{"formula": "Cs2SnBr2Cl2I2", "sg": "Fmmm", "xc": "LDA", "remark": "doubtful", "hole eff. mass (directional harmonic avg.) [m0]": 0.767}
{"formula": "NaLiBeS2", "sg": "Ima2", "xc": "PET-OMAD-S (machine-learned potential)", "atomic volume [A^3/atom]": 16.5}
{"formula": "GaBP2", "sg": "No. 160", "xc": "r²SCAN", "atomic volume [A^3/atom]": 15.8}
{"formula": "ZrNbB4", "sg": "No. 51", "case": "(2+2) SL", "xc": "TM", "E_f [eV/atom]": -0.96}
{"formula": "LaPt2Al2", "sg": "No. 139", "xc": "GGA-PBEsol", "lowest Γ-point phonon frequency excluding acoustic modes (imaginary reported as negative) [cm^-1]": 91.23, "phonon contribution to the basal-plane electrical resistivity at 300 K [uOhm cm]": 17.40, "c-axis resistivity due to electron-phonon scattering at 300 K [uOhm cm]": 41.53, "electron-phonon coupling constant λ": 0.626, "average distance an electron travels between collisions at 300 K [nm]": 4.923}
{"formula": "Ca2S5O", "sg": "No. 5", "xc": "HSE", "atomic volume [A^3/atom]": 21.9}
{"formula": "BeMg3Se4", "sg": "No. 160", "xc": "r²SCAN", "atomic volume [A^3/atom]": 24.0}
{"formula": "Ru2Si3 (ruthenium sesquisilicide)", "sg": "No. 139", "xc": "GGA-PBEsol", "E_f [eV/atom]": -0.45}
{"formula": "Na3PS4 (sodium thiophosphate)", "sg": "No. 31", "xc": "MACE-MPA-0 (machine-learned potential)", "atomic volume [A^3/atom]": 26.4, "lab value": "Na3PS4 (P-421c): volume = 21.44 Å³/atom (300 K, diffraction)"}
{"formula": "ordered Ga0.625Al0.375P", "sg": "No. 156", "xc": "GGA-PBEsol", "C13 [GPa]": 40.02, "C33 [GPa]": 182.6, "C44 [GPa]": 39.32, "Poisson's ratio (Hill)": 0.261, "theoretical Vickers hardness (Hv, empirical model) [GPa]": 7.366, "longitudinal acoustic velocity (polycrystalline average) [km s⁻¹]": 6.586}
{"formula": "MoCu2", "sg": "P6/mmm", "xc": "LDA", "lowest Γ-point phonon frequency excluding acoustic modes (imaginary reported as negative) [cm^-1]": 84.94}
{"formula": "SrO2 (strontium peroxide)", "sg": "No. 63", "case": "under uniaxial strain of -3% in the [100] direction", "xc": "HSE", "theoretical band gap [eV]": 4.46}